{"compound": "gold(III) chloride (AuCl₃)", "space_group": "P2₁/c, monoclinic", "method": "rev-vdW-DF2", "V/N [Å³/atom]": 25.9, "measured": "volume 26.81 Å³/atom (diffraction)"}
{"compound": "Ge1 Pd2", "space_group": "P6₃/mmc, hexagonal", "method": "PBEsol+DMFT", "max. long-lived d moment (PM state) [μ_B]": 0.028, "max. instantaneous d moment [μ_B]": 0.753, "quasiparticle mass renormalization": 1.031}
{"compound": "Hf1 O5 W1", "space_group": "C2/m, monoclinic", "system": "uniaxially strained by -0.5% along [001]", "method": "PBEsol", "V/N [Å³/atom]": 14.0}
{"compound": "N1 Sc2 Y1 Zn1", "space_group": "P4/mmm, tetragonal", "method": "LDA (VWN)", "mean density of states in a window of roughly ±0.2 eV centred on E_F [states/eV per atom]": 0.870}
{"compound": "RbHf2Cl6", "space_group": "P-31m", "method": "LDA", "V/N [Å³/atom]": 26.7}
{"compound": "Ag2ZnSnSTe3", "space_group": "Cm", "system": "+2% biaxial strain in the (001) plane", "method": "PBEsol", "reflectivity R(λ = 589 nm) [%]": 28.44, "real refractive index (589 nm)": 3.077, "589 nm extinction coefficient": 0.760, "real refractive index (193 nm)": 1.459, "193 nm extinction coefficient": 2.080}
{"compound": "Si6 V1 W2", "space_group": "Immm, orthorhombic", "system": "pressurized to 16 GPa", "method": "r²SCAN", "theoretical energy band gap [eV]": 0.00}
{"compound": "TiVSTe3", "space_group": "P3m1", "system": "on the lattice of TiTaSTe3", "method": "rVV10", "total magnetic moment per atom [μB per atom]": 0.21}
{"compound": "silver (Ag)", "space_group": "Im3̄m, cubic", "system": "uniaxially strained by +3.6% along [001]", "method": "optB88-vdW", "mean density of states in a window of roughly ±0.2 eV centred on E_F [states/eV per atom]": 0.277, "Fermi velocity averaged over the Fermi surface [10⁵ m/s]": 13.98}
{"compound": "Co4 Cu3 Pd1", "space_group": "P6̄m2, hexagonal", "method": "MACE-MPA-0 (machine-learned potential)", "Voigt–Reuss–Hill shear modulus [GPa]": 64.78, "VRH-averaged elastic modulus E [GPa]": 171.8, "elastic constant C11 [GPa]": 283.4, "elastic constant C12 [GPa]": 158.4, "elastic constant C13 [GPa]": 85.95, "elastic constant C33 [GPa]": 266.1}
{"compound": "Cu1 In1 Pd2", "space_group": "P4/mmm, tetragonal", "system": "+2% (110) biaxial strain", "method": "r²SCAN", "perpendicular strain ε_⊥ along the (110) normal [%]": -1.679}
{"compound": "manganese selenate (MnSeO₄)", "space_group": "Cmcm, orthorhombic", "system": "-1.5% (001) biaxial strain", "method": "PBEsol", "V/N [Å³/atom]": 12.9, "measured": "unstrained MnSeO4 (Pnma): volume 13.39 Å³/atom (diffraction)"}
{"compound": "Co1 Mn5 Si6", "space_group": "Immm, orthorhombic", "method": "HSE12s", "remark": "not the ground state", "theoretical energy band gap [eV]": 0.00}
{"compound": "lithium arsenate (Li₃AsO₄)", "space_group": "P4̄3n, cubic", "system": "-1.5% (001) biaxial strain", "method": "PBEsol", "V/N [Å³/atom]": 10.0}
{"compound": "Co1 O1 Sc2", "space_group": "R3̄m, rhombohedral", "system": "uniaxially strained by -1% along [0001]", "method": "SOGGA", "V/N [Å³/atom]": 13.1}
{"compound": "2H-niobium disulfide", "space_group": "P6₃/mmc, hexagonal", "system": "+0.75% (0001) biaxial strain", "method": "rev-vdW-DF2", "V/N [Å³/atom]": 19.0}